Computed values

crystal  symmetry  case  observed  method  remark  result
Mg3Sc3Pd2Au  -  (10-10) thin film, thickness: approx. 12 Å, indexing: ordered cell, substitution: Cd for outermost Mg  -  HSE06  -  E_vac − EF 3.65 eV
NbVS5  P21/m  sheet, 2 layers  -  LDA  -  E_vac − EF 4.99 eV
ScIn4GaN6  P3  Al at the In position (AlIn) (site 1 of 2), 1/12 substitution  -  evGW0@PBEsol  -  calculated largest eigenvalue gap in the neighborhood of the Fermi level 1.525 eV; calculated occupied-unoccupied gap 1.525 eV
BaCuSF  -  (100) thin film, t ≈ 8 Å, outermost F atoms replaced with Br  -  PBEsol  -  ionisation energy 4.76 eV
Sc2TiAs3  I4/mmm  -  -  SevenNet-0 (machine-learned potential)  without LO-TO splitting  highest phonon wavenumber at q = 0 (without LO–TO splitting) 227 cm⁻¹
CsTlTeSe2  C2/m  -  -  r2SCAN  -  shortest interatomic contact 2.620 Å
ScPd2Pb  Fm-3m  -  -  r2SCAN  -  volume per atom 18.4 Å³/atom
InB4Sb5  Imm2  (100) face, slab thickness = 3.7 Å  -  r2SCAN  -  calculated minimum direct band gap 1.208 eV
ErCuSi  P63/mmc  -  ordered moment = 9.1 μB (for Er, neutron powder diffraction)  HSE06  -  DOS within ~0.4 eV of EF 0.236 states/eV per atom; spin polarization ratio near the Fermi energy 21.01 %; max. atomic spin moment ms 3.028 Bohr magnetons
La2PdZn  P21/m  neutral Pd vacancy (VPd), pure-element reservoirs, 32-atom supercell  -  PBEsol  -  energy of formation 2.22 eV
Cd3Hg3S2Te4  Pm  Cl at the Te position (ClTe) (site 3 of 4), 1/8 substitution  -  LDA  doubtful: it includes the strain energy of another functional's geometry  energy of substitution -0.52 eV
V2PdAg  C2/m  -  -  MACE-MPA-0 (machine-learned potential)  -  C44 88.33 GPa; Voigt-Reuss-Hill Poisson ratio ν_VRH 0.336; longitudinal wave speed cL in a polycrystal 5.011 km/s; speed of sound (shear waves, polycrystal) 2.488 km/s; elastic-constant Debye temperature TD 337.7 K